When VCoSi (F4̄3m, no. 216) (-2% biaxial strain in the (001) plane) is calculated with DFT (PBE), the cell volume per atom is 13 Å³/atom. Experiment gives unstrained VCoSi (Pnma) a volume of 12.23 Å³/atom (293 K, diffraction).

We ran optB88-vdW on Pb₂TiHfO₆ (Pmm2, no. 25) (-3% biaxial strain in the (001) plane, other dimensions held) and found that its E_strained − E_unstrained is 30.18 meV per atom and its average in-plane stress (σ_xx + σ_yy)/2 (tensile > 0) is -12.43 GPa.

We ran r2SCAN meta-GGA on SrPd₂As₂ (I4/mmm, no. 139) and found that its cell volume per atom is 20 Å³/atom.

We ran DFT (PBEsol) on MgZn3O4 (P3m1) (+1% biaxial strain in the (11-20) plane) and found that its CBM effective mass is 0.19 m0.

When PbCdS₂ (P6̄m2, no. 187) is calculated with DFT-LDA, the cell volume per atom is 29 Å³/atom.

When RbBe3CoF9 (P-6c2) is calculated with PBE+U, the net spin moment is 0.2 μ_B/atom.

We ran DFT (PBEsol) on RuNiGaAl (P4mm, no. 99) (-1% biaxial strain in the (001) plane) and found that its cell volume per atom is 12 Å³/atom.

When Ru3Ir (Pmm2) is calculated with DFT-LDA (remark: doubtful), the average v_F is 5.414 10⁵ m/s.

We ran DFT-LDA on hcp technetium and found that its calculated band gap is 0.0 eV. In the lab, it shows a band gap of 0 eV (hcp, a metal, no gap).

When ordered Zr₀.₅Ti₀.₅Si (Pmc2₁, no. 26) (+1% uniaxial strain along [001]) is calculated with PET-OMat-S (machine-learned potential), the cell volume per atom is 17 Å³/atom.

When Sr2RuNbO6 (P4/mmm) (at 4.5 GPa) is calculated with MACE-MPA-0 (machine-learned potential), the cell volume per atom is 13 Å³/atom.

When SnSi3Ge4 (R3m) (-0.75% biaxial strain in the (0001) plane) is calculated with GFN1-xTB (tight binding), the cell volume per atom is 24 Å³/atom.

When Hf₂TaNbN₄ (P3m1, no. 156) (P3m1 order with 10% unlike pairs) is calculated with DFT (PBEsol), the cell volume per atom is 11 Å³/atom.

When NbV3O8 (Cm) (spins ferromagnetic) is calculated with r2SCAN meta-GGA, the mean density of states in a window of roughly ±0.4 eV centred on E_F is 0.244 states/eV per atom, the near-E_F spin polarization is 99.93 % and the maximum local spin moment is 1.231 Bohr magnetons.

When InGa₂BAs₄ (P3m1, no. 156) is calculated with PET-OMat-S (machine-learned potential), the cell volume per atom is 23 Å³/atom.

When CsCl-type potassium iodide is calculated with PET-MAD-S 1.6 (machine-learned potential), the cell volume per atom is 39 Å³/atom. In the lab, KI (Fm-3m) shows a volume of 44.09 Å³/atom (diffraction).

When ordered RuGe₀.₅Si₀.₅ (P2₁, no. 4) (+1.5% biaxial strain in the (001) plane) is calculated with PET-OMat-S (machine-learned potential) (remark: without LO-TO splitting), the maximum zone-center phonon frequency (no LO-TO splitting) is 404 cm-1.

When BaSrRu₂O₆ (Imm2, no. 44) is calculated with DFT-LDA, the net spin moment is 0.3 μ_B/atom.

When NaVO2 (C2/m) is calculated with HSE06 hybrid DFT, the net spin moment is 0.0 μ_B/atom.

When ordered Sn₀.₅Si₀.₅O₂ (F4̄3m, no. 216) is calculated with rigid-ion Morse (force field), the bulk modulus B is 98 GPa.

When Hf₂SnSiO₈ (I4̄m2, no. 119) is calculated with LAK (remark: doubtful), the harmonic mean of the directional hole effective masses is 3.917 m0.

When Pb2SnNbO6 (P4/mmm) (at 15 GPa) is calculated with DFT-LDA, the volume strain ε_V is -7.235 %.

When Al₄NP₂As (R3m, no. 160) is calculated with MACE-MPA-0 (machine-learned potential) (remark: without LO-TO splitting), the maximum zone-center phonon frequency (no LO-TO splitting) is 661 cm-1.

We ran DFT (PBEsol) on CsAgO (I4/mmm) (+0.75% uniaxial strain along [100]) and found that its cell volume per atom is 26 Å³/atom. Experimentally, unstrained CsAgO (I4/mmm) has a volume of 26.96 Å³/atom (diffraction).

We ran MACE-MPA-0 (machine-learned potential) on AlIn₂GaO₆ (R3, no. 146) (remark: without LO-TO splitting) and found that its maximum zone-center phonon frequency (no LO-TO splitting) is 628 cm-1.

We ran DFT (PBE) on WNb₂C₃ (P3̄m1, no. 164) (at 5 GPa) and found that its mean density of states in a window of roughly ±0.2 eV centred on E_F is 0.405 states/eV per atom.

When BaAu₅ (P6/mmm, no. 191) is calculated with r2SCAN meta-GGA, the lowest optical phonon frequency at Γ (imaginary shown as negative) is 49.92 cm-1.

We ran r2SCAN meta-GGA on ZrPtP₂Cl₂ (P2/m, no. 10) (remark: doubtful) and found that its mean density of states in a window of roughly ±0.2 eV centred on E_F is 0.241 states/eV per atom.

When Ru4GeSi3 (R3) (+4.5% uniaxial strain along [0001]) is calculated with DFT (PBEsol), the average Poisson strain is -1.049 %.

When BaCd₂P₂ (P3̄m1, no. 164) is calculated with PET-MAD-S 1.6 (machine-learned potential), the bulk modulus B is 54 GPa.

We ran DFT (PBE) on WNi (P4/mmm, no. 123) and found that its lowest optical phonon frequency at Γ (imaginary shown as negative) is 165.9 cm-1.

We ran B3PW91 on LaInTe₃ (P3m1, no. 156) and found that its calculated band gap is 1.4 eV.